{"compound": "CuAlSe2", "space_group": "I-42d", "method": "HSE", "calculated fundamental gap including SOC [eV]": 2.31, "measured": "band gap = 2.5 eV (optical absorption and thermoreflectance)"}